{"compound": "Li3Pd", "space_group": "Fm-3m, No. 225", "method": "DFT (r2SCAN)", "compression modulus [GPa]": 38}
{"compound": "SrO(11-216) surface", "space_group": "P63/mmc, No. 194", "method": "DFT (r2SCAN)", "r2SCAN molecular adsorption energy of CH4 [eV]": -0.20}
{"compound": "Ta7V7WPoO40", "space_group": "Cm", "method": "r2SCANh", "formation energy ΔEcp relative to the most competing phases [meV/atom]": 26}
{"compound": "ScTc2", "space_group": "Fd-3m, No. 227", "method": "DFT (r2SCAN)", "formation energy ΔEcp relative to the most competing phases [meV/atom]": 35}
{"compound": "AlIr2O6", "space_group": "P42/mnm, No. 136", "method": "DFT (r2SCAN)", "formation energy ΔEcp relative to the most competing phases [meV/atom]": -9, "electronic DOS g(EF) [per eV per atom]": 0.35}
{"compound": "Ti3C2O2", "space_group": "R-3m", "system": "(0001) surface, slab: large", "method": "BEEF-vdW, on RPBE's structures", "E_ads(H) from BEEF-vdW [eV]": -0.19}
{"compound": "Cr3MnFe4Al8Si8", "space_group": "Cmm2, No. 35", "method": "hybrid DFT (HSE06)", "theoretical VBM–CBM gap [eV]": 0.00}
{"compound": "La3Pd20Ge6", "space_group": "Fm-3m, No. 225", "method": "DFT (PBEsol)", "crystallographic density Dx [g/cm³]": 10.29, "formation energy ΔEcp relative to the most competing phases [meV/atom]": 6, "electronic DOS g(EF) [per eV per atom]": 0.40}
{"compound": "RbLi2Te", "space_group": "R3m, No. 160", "method": "r2SCAN+rVV10", "Wulff-shape surface energy Σγ_hkl A_hkl/ΣA_hkl [J/m^2]": 0.26, "area fraction of the dominant facet family in the Wulff shape [%]": 36, "flatness of the Wulff construction": 1.29, "elongation of the equilibrium morphology": 1, "Wulff shape sphericity Ψ": 0.94, "ΔEf (5 nm particle) [eV/atom]": -0.705}
{"compound": "MgTi4C3N2", "space_group": "R-3m, No. 166", "method": "DFT (PBEsol)", "mean atomic volume [A^3/atom]": 9.8}
{"compound": "ordered Bi2Se1.5S1.5", "space_group": "Pmc21, No. 26", "method": "r2SCAN+rVV10", "crystallographic density Dx [g/cm³]": 7.29, "formation energy ΔEcp relative to the most competing phases [meV/atom]": 11, "cohesive energy [eV/atom]": 3.17}
{"compound": "W2O7", "space_group": "R3, No. 146", "method": "DFT (r2SCAN)", "remark": "the magnetic order is undecided", "total magnetic moment per atom [μ_B/atom]": 0.11}
{"compound": "orthorhombic La2Ti2O7", "space_group": "Cmc21, No. 36", "method": "hybrid DFT (HSE06)", "mean atomic volume [A^3/atom]": 12.6, "lab value": "La2Ti2O7 (P21): volume = 12.65 Å³/atom (diffraction)"}
{"compound": "Cs15AgPd8I16Cl32", "space_group": "Imm2, No. 44", "method": "HSEsol", "theoretical VBM–CBM gap [eV]": 1.96}
{"compound": "NaPtIr2Te6", "space_group": "P-31m", "method": "r2SCAN+rVV10", "compression modulus [GPa]": 38}
{"compound": "Rb2V40Sb11Se4Br2", "space_group": "Imm2, No. 44", "method": "r2SCAN+rVV10", "remark": "the magnetic order is undecided", "total magnetic moment per atom [μ_B/atom]": 0.02}